At the PBEsol level, the (11-20) surface plane of MgGeN2 (space group P3m1) (6.4 Å thin film) shows an EA of 4.04 eV.
At the r²SCAN level, a Hg-on-Ag substitution (Hg_{Ag}) (site 2 of 2) in K2Ag2SiGeO6 (space group C2) (1-in-6 replacement) shows a substitution energy of 1.16 eV.
At the HSE06 level, the (100) surface plane of HgGeSe2 (space group Pmn2_1) (9.8 Å thin film) (remark: doubtful) shows a computed energy gap of 0.79 eV.
At the PBEsol level, the (100) surface plane of MnFe5 intermetallic (space group P2/m) (7.2 Å thin film) (remark: doubtful) shows a magnetic moment of 1.88 μB/atom.
According to HSE06@PBE, In3Al3SbP2As3 (space group P31m) has a computed largest energy gap near the Fermi level of 1.599 eV and a computed energy separation between the highest filled and lowest empty states of 1.599 eV.
According to PBE+D3(BJ), SnSSe (space group C2/m) has a cell parameter a of 13.46 Å, a unit-cell edge length b of 3.752 Å, a lattice parameter c of 6.481 Å, a volumetric mass density of 5.279 g/cm³, an average nearest-neighbor distance of 2.632 Å and a lattice angle β of the conventional cell of 118.0 °.
At the LDA level, an isolated sheet of BiSbS3 shows an EA of 5.60 eV.
According to PBE, a Pb-on-Sb substitution (Pb_{Sb}) in Li2PtSb (lithium platinum antimonide) (space group F-43m) (1-in-8 replacement) has a DOS near EF (about ±0.4 eV) of 0.304 states/eV per atom.
According to PBE, the (100) surface plane of TiCoNiSi2 (titanium cobalt nickel silicide) (space group I-4m2) (3.6 Å thin film) has a DOS near EF (about ±0.2 eV) of 0.809 states/eV per atom.
According to r²SCAN+D4, a neutral Cl vacancy (site 6 of 7) in Ba4ICl7 (space group Pm) (24-atom cell, from the pure elements) (remark: doubtful: it includes the strain energy of another functional's geometry) has a ΔEf of 4.57 eV.
At the WC+SOC level, Bi3As5 (bismuth arsenide) (space group R3m) shows a computed energy separation between the highest filled and lowest empty states of 0.000 eV.
At the HSE06@PBE level, the (11-20) surface of wurtzite AlP (space group P63mc) (9.7 Å film) shows an EA of 3.65 eV.
At the LDA+SOC level, an isolated sheet of ZrSe3 (zirconium selenide) (space group P2_1/m) (2 layers thick) shows an ionisation energy of 5.42 eV.
At the r²SCAN level, a neutral Nb-on-Pb antisite in Pb2AlNbO6 (space group Pm) (30-atom cell) shows a mean outward displacement of first-shell atoms from the defect site of -0.034 Å and a maximum host-atom displacement Δr_max of 0.432 Å.
At the LDA level, a S-on-Br substitution (S_{Br}) in FeOCl-type TiNBr (12.5% S-doped) (remark: doubtful: the moment doesn't fit the electron count, so bands are partly filled on this k-mesh) shows a net spin magnetization integrated over the cell of 0.555 μB and a highest spin moment of any atom of 0.336 μB.
At the PW91 level, a (001) surface slab of AlN (aluminum nitride) (~8 Å thick, outermost Al replaced by Sc) shows a computed energy gap of 0.37 eV.
According to LDA, neutral Te on the Pd site (Te_{Pd}) in PtPdTe4 (platinum palladium telluride) (space group P2_1/c) (supercell size: 24 atoms) has a computed energy separation between the highest filled and lowest empty states of 0.000 eV.
According to HSE06@PBE, the (11-20) surface plane of Mg2SSe (space group R3m) (6.2 Å thin film) has an ionisation energy of 6.61 eV.
At the PBEsol level, AgAl3 intermetallic (space group Cmmm) shows a DOS near EF (about ±0.4 eV) of 0.339 states/eV per atom.
At the PBE level, HfZr2N4 (hafnium zirconium nitride) (space group I-42d) shows an average volume per atom of 15.9 A^3/atom.
At the PBE level, WC-type NbN (space group P-6m2) shows an average volume per atom of 10.9 A^3/atom. Experiment gives it a volume of 10.44 Å³/atom (diffraction).
At the PBE level, the (111) surface of diamond cubic Si (space group Fd-3m) (15.7 Å film, hydrogen-capped) shows a computed Eg^dir of 1.655 eV. In the lab, bulk Si (Fd-3m) shows a smallest direct gap of 3.5 eV (approximate value).
At the PBE level, TaNbC2 (tantalum niobium carbide) (space group P-6m2) shows a DOS near EF (about ±0.4 eV) of 0.386 states/eV per atom.
According to LDA, a (11-20) film of Ga2PSb (about 8 Å thick ({110} on the underlying cubic axes), with Bi for the outermost Sb) has an average nearest-neighbor distance of 2.405 Å, a vertical distance between the top and bottom atoms of 7.374 Å and a minimum distance d_min from a substitution site to any atom in the rest of the slab of 2.660 Å.
According to PBEsol, a (110) surface slab of LiI (lithium iodide) (~10 Å thick) has a cell parameter a of 4.174 Å, a unit-cell edge length b of 5.902 Å, an average nearest-neighbor distance of 2.834 Å and a vertical distance between the top and bottom atoms of 8.481 Å.
According to PET-OMAD-S (machine-learned potential), AgCu2Sn intermetallic (space group P-6m2) has an average volume per atom of 17.3 A^3/atom.
According to AM05, a F-on-O substitution (F_{O}) (next to 1 Si) in SnSiO4 (space group Cmmm) (doped at 1 in 16, biaxially strained by +0.8% in the (001) plane (tetragonal {001})) has a computed largest energy gap near the Fermi level of 1.235 eV and a computed energy separation between the highest filled and lowest empty states of 0.000 eV.
At the PET-MAD-S 1.6 (machine-learned potential) level, Be2TeSe (space group P-4m2) shows an average volume per atom of 19.8 A^3/atom.
At the r²SCAN+rVV10 level, the (001) surface plane of NiNbO4 (nickel niobium oxide) (space group P2/c) (5.0 Å thin film) shows an ionisation energy of 7.05 eV.
According to revTPSS, WMoS4 (tungsten molybdenum sulfide) (space group Pm) has a computed Eg^dir of 1.605 eV. When WMoS4 (alloy, P63/mmc) is measured, the smallest direct gap is 1.85 eV (photoluminescence).
At the revPBE level, Ca3MgF8 (calcium magnesium fluoride) (space group Pm-3m) shows an average volume per atom of 13.6 A^3/atom.
According to PBE, the (110) surface plane of MoReS2Te2 (space group Imm2) (5.1 Å thin film) has a work function φ of 4.61 eV.